compound & space group & case & functional & remark & result & experiment \\
\hline
GaAlNAs & P3m1 & neutral Ga-on-Al antisite (4-fold site), 32-atom cell, from the pure elements & DFT (PBE) & - & formation energy E_f 0.30 eV & - \\
NiAl (nickel monoaluminide) & R-3m, rhombohedral & - & DFT (PBEsol) & - & V/N 11.7 A^3/atom & NiAl (Pm-3m): volume 11.96 Å³/atom (diffraction) \\
NbP (niobium phosphide) & I4_1md, tetragonal & (110) surface, 3.5 Å film & DFT (PBE) & - & average nearest-neighbor distance ⟨d_NN⟩ 2.462 Å; height difference between the highest and lowest nuclei in the film 2.793 Å; closest atom–atom distance 2.440 Å & - \\
(010)-oriented Hg3S2Se surface & Cm, monoclinic & 6.3 Å film & HSE06 hybrid DFT & - & E_vac − E_VBM 5.93 eV & - \\
tetragonal Bi2Pd & - & tin at the bismuth position (Sn_Bi), under -1.2% of biaxial strain in the (001) plane, 1 in 18 & vdW-DF-C09 & - & near-Fermi-level density of states (DOS, window half-width ≈ 0.4 eV) 0.374 states/eV per atom & - \\
ordered PbTe0.75S0.25 & Pm-3m, cubic & - & revTPSS & - & V/N 32.4 A^3/atom & - \\
InGaN2 & P3m1 & - & DFT-LDA & - & unit-cell parameter a 3.319 Å; cell length c 5.449 Å; crystal density 6.792 g cm⁻³; average nearest-neighbor distance ⟨d_NN⟩ 1.975 Å; closest atom–atom distance 1.908 Å & - \\
Ti2Mo2CN & Imm2, orthorhombic & - & SevenNet-0 (machine-learned potential) & - & bulk modulus B 207 GPa & - \\
Mg2CdO3 & P-3m1 & (10-10) surface, 7.9 Å film & revPBE & - & calculated bandgap 0.00 eV & - \\
tetrataenite (FeNi) & - & - & EAM (force field) & - & V/N 10.3 A^3/atom & volume 11.49 Å³/atom (diffraction) \\
Ca8SCl15 & Cm & far pair & HSE06+D3(BJ) & - & calculated widest band gap in the vicinity of the Fermi level 3.634 eV; calculated occupied-unoccupied gap 1.793 eV; cell spin magnetic moment 2 μB; largest single-site spin moment (m_max) 0.507 μB & - \\
MgI2 (magnesium iodide) & - & neutral vacant magnesium site (Va_Mg) in a sheet, 36-atom cell, I-rich & r2SCAN meta-GGA & doubtful: it includes the strain energy of another functional's geometry & formation energy E_f 1.33 eV & - \\
TaMoS3Se & P3m1, trigonal & neutral molybdenum-on-tantalum antisite (Mo_Ta), 24-atom cell, from the pure elements & vdW-DF-C09 & doubtful: it includes the strain energy of another functional's geometry & formation energy E_f 0.48 eV & - \\
(100)-oriented ordered PtGe0.5Si0.5 surface & Pmma, orthorhombic & 9.9 Å film & LDA (VWN) & - & near-Fermi-level density of states (DOS, window half-width ≈ 0.2 eV) 0.193 states/eV per atom & - \\
Ir2Pd & I4/mmm, tetragonal & neutral vacant palladium site (Va_Pd), 27-atom cell & DFT (PBE) & - & mean radial displacement of the defect's first coordination shell (positive outward) -0.044 Å; largest host-atom relaxation distance 0.117 Å & - \\
HfPtSi & Pnma, orthorhombic & titanium at the hafnium position (Ti_Hf), 1 in 8 & DFT (PBE) & - & ΔE_sub 0.32 eV & - \\